{"formula": "IrNb", "case": "(001) slab, about 10 Å thick, with V for the outermost Nb", "xc": "vdW-DF", "workfunction [eV]": 4.04}
{"formula": "Al4In8P6SbAs5", "sg": "#8", "xc": "DFT-r2SCAN", "mean atomic volume [Å3/atom]": 25.7}
{"formula": "Ba4GeBr4", "sg": "C2/m", "case": "neutral Ba vacancy (next to 5 Br and 1 Ge), 27-atom cell", "xc": "DFT-r2SCAN", "remark": "doubtful: the moment doesn't fit the electron count, so bands are partly filled on this k-mesh", "total spin magnetic moment of the cell [μB]": 1, "largest on-site spin moment [μB]": 0.518}
{"formula": "NbS2H", "case": "Te_S in a sheet, 1 in 18", "xc": "DFT-r2SCAN", "calculated widest band gap in the vicinity of the Fermi level [eV]": 2.413, "calculated highest occupied to lowest unoccupied eigenvalue gap [eV]": 2.413}
{"formula": "BaSrIn4O8", "sg": "Pm", "xc": "evGW0@PBEsol", "median optical transition energy E_med [eV]": 9.777}
{"formula": "ZrO2 (zirconia)", "sg": "#29", "measured": "volume 11.28 Å³/atom (diffraction)", "xc": "r2SCAN+D3(BJ)-ATM", "mean atomic volume [Å3/atom]": 11.3}
{"formula": "MgBeZn2Te4", "sg": "P3m1", "xc": "DFT-PBEsol", "mean atomic volume [Å3/atom]": 27.7}
{"formula": "PtSeTe", "sg": "#156", "case": "V_Te⁰ (site 4 of 4), 36-atom cell", "xc": "WC", "D(E) averaged from about 0.4 eV below to about 0.4 eV above E_F [states/eV per atom]": 0.369}
{"formula": "RhTi2", "sg": "#139", "case": "Ta_Ti, 1 in 18", "xc": "MS-PBEl", "remark": "doubtful: it includes the strain energy of another functional's geometry", "substitution energy [eV]": 0.43}
{"formula": "NbVO5", "sg": "Pnma", "case": "Al substituting for V, 1 in 4", "xc": "DFT-HSE06", "remark": "doubtful: the moment doesn't fit the electron count, so bands are partly filled on this k-mesh", "calculated widest band gap in the vicinity of the Fermi level [eV]": 2.267, "calculated highest occupied to lowest unoccupied eigenvalue gap [eV]": 0.000, "total spin magnetic moment of the cell [μB]": 1, "largest on-site spin moment [μB]": 0.249}
{"formula": "PbTi8Si3N4", "sg": "#166", "xc": "DFT-HSE06", "remark": "doubtful: the cell and its end members may not have kept one structure", "energy relative to the composition-weighted average of Ti2PbN and Ti2SiN in their R-3m forms [meV atom⁻¹]": 37.83}
{"formula": "Ti2ScBa3O9", "sg": "#164", "case": "V_Ba⁰ (site 1 of 2), 30-atom cell", "xc": "r2SCAN+D3(BJ)-ATM", "remark": "doubtful", "spin polarization P close to the Fermi level [%]": -52.78, "total spin magnetic moment of the cell [μB]": 3.999}
{"formula": "(101) ZnFeTa4 surface", "sg": "#124", "case": "5.8 Å film", "xc": "DFT-PBEsol", "workfunction [eV]": 4.42}
{"formula": "(100) Hg2CuBS4 surface", "sg": "#82", "case": "8.2 Å film", "xc": "DFT-HSE06", "remark": "doubtful: a missing or small moment may come from starting with too little spin, or none", "workfunction [eV]": 5.53}
{"formula": "Au2ZrHfGe4", "sg": "#99", "case": "V_Zr⁰, 32-atom cell, from the pure elements", "xc": "PET-MAD-S 1.6 (machine-learned potential)", "defect formation enthalpy ΔH_f [eV]": 3.27}
{"formula": "CsRbNa2S2", "sg": "P4mm", "case": "neutral S vacancy (site 1 of 2), 48-atom cell, from the pure elements", "xc": "DFT-HSE06", "remark": "doubtful: it includes the strain energy of another functional's geometry", "defect formation enthalpy ΔH_f [eV]": 4.35}
{"formula": "K2AgCoH6", "sg": "P-3m1", "case": "neutral K interstitial, 30-atom cell, from the pure elements", "xc": "vdW-DF3-opt1", "remark": "doubtful: it includes the strain energy of another functional's geometry", "defect formation enthalpy ΔH_f [eV]": 0.94}
{"formula": "ZnSn7O8", "sg": "#38", "case": "V_Sn⁰ (site 1 of 5), 32-atom cell", "xc": "GW (G0W0 from r2SCAN)", "calculated widest band gap in the vicinity of the Fermi level [eV]": 0.950}
{"formula": "(11-20) RbCsHCl surface", "sg": "#160", "case": "4.5 Å film", "xc": "DFT-r2SCAN", "calculated band gap [eV]": 3.44}
{"formula": "(110) LaHS2 surface", "sg": "#11", "case": "10.1 Å film", "xc": "HSEsol", "remark": "doubtful: it includes the strain energy of another functional's geometry", "surface energy [J m⁻²]": 0.83}
{"formula": "Cs2H2SSe", "sg": "P-1", "xc": "PBEsol+SOC", "electron band mass [mₑ]": 0.36}
{"formula": "V2UO6", "sg": "#162", "xc": "DFT-HSE06", "largest on-site spin moment [μB]": 1.161}
{"formula": "Mg3ZnO4", "sg": "Cm", "case": "(010) surface, 6.6 Å film", "xc": "DFT-HSE06", "ionization energy [eV]": 6.55}
{"formula": "AlGa3P2NAs", "sg": "#6", "xc": "vdW-DF-C09", "calculated band gap [eV]": 0.00}
{"formula": "(11-20) InTi2N surface", "sg": "#160", "case": "6.1 Å film", "xc": "DFT-r2SCAN", "workfunction [eV]": 3.51}
{"formula": "Rh2LaP2", "sg": "#139", "xc": "HISS", "D(E) averaged from about 0.2 eV below to about 0.2 eV above E_F [states/eV per atom]": 0.264}
{"formula": "(100) CuTiZr surface", "sg": "#129", "case": "7.6 Å film", "xc": "DFT-r2SCAN", "D(E) averaged from about 0.2 eV below to about 0.2 eV above E_F [states/eV per atom]": 1.063}
{"formula": "Y3Rh2AgIn3", "sg": "P-62m", "case": "Pb substituting for In, 16.7% Pb", "xc": "WC", "D(E) averaged from about 0.4 eV below to about 0.4 eV above E_F [states/eV per atom]": 0.584}
{"formula": "(11-20) OsRuSrO6 surface", "sg": "#149", "case": "7.9 Å film", "xc": "mBEEF", "remark": "doubtful", "ionization energy [eV]": 5.29}
{"formula": "CaSi3", "sg": "I4/mmm", "xc": "DFT-r2SCAN", "D(E) averaged from about 0.4 eV below to about 0.4 eV above E_F [states/eV per atom]": 0.317}
{"formula": "Po3Bi2", "sg": "R-3m", "xc": "TASK", "directionally averaged hole effective mass (harmonic mean) [mₑ]": 0.071}
{"formula": "(100) CrHfN surface", "sg": "#129", "case": "4.6 Å film", "xc": "DFT-HSE06", "remark": "doubtful: this k-mesh is coarse for a metal", "workfunction [eV]": 3.81}